Computed values

| formula | space group | system | functional | remark | result | lab value |
|---|---|---|---|---|---|---|
| ZnCu2I3Cl | Cm | - | DD-r2SCANH+SOC | - | theoretical energy gap 3.30 eV | - |
| Li2Ni3Ba | P6/mmm | in the BaNi3Zn2 lattice | r²SCAN | - | electronic DOS in a window of about ±0.2 eV centered on the Fermi energy 0.399 states/eV per atom; maximum local spin moment 0.000 μ_B; ħω_p (directional average) 2.892 eV; bare in-plane plasma frequency ω_p,ab 3.220 eV; bare c-axis plasma frequency ω_p,c 2.084 eV; ⟨ρλ⟩ (orientational average) 22.62 10⁻¹⁶ Ω m² | - |
| BiTl2YS4 | P2/m | - | r²SCAN | - | mean atomic volume 26.8 Å3/atom | - |
| Zn3CdS3Se | R3m | - | SevenNet-l3i5 (machine-learned potential) | - | wavenumber of the lowest-lying optical phonon at the Brillouin zone centre (negative if imaginary) 39.80 cm-1 | - |
| rock-salt BaO | Fm-3m | +0.5% biaxial strain in the (001) plane | DD-r2SCANH | - | theoretical energy gap 4.14 eV | unstrained BaO (rocksalt, Fm-3m): band gap 4.0 eV |
| Ni6GeSi2 | P-62m | - | r²SCAN | - | intrinsic resistivity at 300 K 13.9 μΩ cm | - |
| VSTe | P3m1 | - | LDA | - | electronic DOS in a window of about ±0.2 eV centered on the Fermi energy 0.882 states/eV per atom; spin polarisation near the Fermi level 59.18 %; maximum local spin moment 1.068 μ_B | - |
| Sc3GeS2 | P-3m1 | - | r2SCAN+D3(BJ)-ATM+SOC | - | electronic DOS in a window of about ±0.2 eV centered on the Fermi energy 0.350 states/eV per atom | - |
| BaSrZnSb2 | Cmc21 | - | r²SCAN | - | wavenumber of the lowest-lying optical phonon at the Brillouin zone centre (negative if imaginary) 52.85 cm-1; average κ_L at 300 K 1.281 W/mK; lattice thermal conductivity (κ_xx + κ_yy + κ_zz)/3 at 300 K with one isotope per element 1.285 W/mK | - |
| ZrS2 | R-3m | - | LDA | - | theoretical energy gap 0.50 eV | ZrS2 (1T, P-3m1): band gap 1.68 eV |
| Pb4SeS2Te | Cmmm | - | r²SCAN | - | mean atomic volume 29.5 Å3/atom | - |
| Al4CoNiIr2 | Cmmm | - | vdW-DF2 | - | ΔE_f -0.77 eV/atom | - |
| InYSe2 | R-3m | - | PBEsol | doubtful | mean high-frequency relative permittivity 10.11; average κ_L at 300 K 1.384 W/mK; phonon thermal conductivity κ_ph in the plane normal to c at 300 K 1.548 W/mK; c-axis component of the lattice thermal conductivity tensor at 300 K 1.056 W/mK; lattice thermal conductivity (κ_xx + κ_yy + κ_zz)/3 at 300 K with one isotope per element 1.389 W/mK; orientationally averaged refractive index in the long-wavelength limit 3.180 | - |
| IrCsTe2 | P-3m1 | - | AK13 | doubtful | effective mass of electrons 0.74 m_e | - |
| Cu2NaTlSe2 | P-3m1 | - | r²SCAN | - | mean atomic volume 21.8 Å3/atom | - |
| cubic antiperovskite SnSr3O | - | (001) biaxial strain, ε = +2.4% | r²SCAN | - | strain energy per atom 9.888 meV atom⁻¹; mean in-plane normal stress in the tension-positive convention 2.320 GPa | - |
| In2ZnTi | P4/mmm | - | HSE06 | doubtful: differences from other cells or methods may come from unequal k-meshes, smearings or other settings | Hill shear modulus 53.31 GPa; Young's modulus (Voigt–Reuss–Hill average) 134.3 GPa; elastic stiffness coefficient c11 170.5 GPa; elastic stiffness coefficient c12 51.52 GPa; elastic stiffness coefficient c13 55.57 GPa; elastic stiffness coefficient c33 171.3 GPa | - |
| HfZnLaAs3 | P2_1/m | - | r²SCAN | - | ΔE_f -1.11 eV/atom | - |
| Ba3NF3 | Pm-3m | - | PET-MAD-S 1.6 (machine-learned potential) | - | Hill shear modulus 27.51 GPa; Young's modulus (Voigt–Reuss–Hill average) 70.22 GPa; elastic stiffness coefficient c11 104.9 GPa; elastic stiffness coefficient c12 25.93 GPa; elastic stiffness coefficient c44 21.53 GPa; Voigt-Reuss-Hill Poisson ratio ν_VRH 0.276 | - |
| CdMgRb2F6 | Fm-3m | (001) biaxial strain, ε = +0.75% | PBEsol | - | mean atomic volume 15.2 Å3/atom | - |
| TiS | P6_3/mmc | - | HSE03 | - | mean atomic volume 14.5 Å3/atom | volume 15.18 Å³/atom (diffraction) |
| AgCuTe4O10 | P-1 | - | HSE06+D3(BJ) | - | theoretical energy gap 1.49 eV | - |
| Au3NiMg2 | R-3m | - | EAM (force field) | - | bulk modulus B_0 112 GPa | - |
| TaCuGe | I4/mmm | - | r²SCAN | - | electronic DOS in a window of about ±0.2 eV centered on the Fermi energy 0.241 states/eV per atom; ⟨ρλ⟩ (orientational average) 25.85 10⁻¹⁶ Ω m²; bulk resistivity × MFP, basal plane 23.09 10⁻¹⁶ Ω m² | - |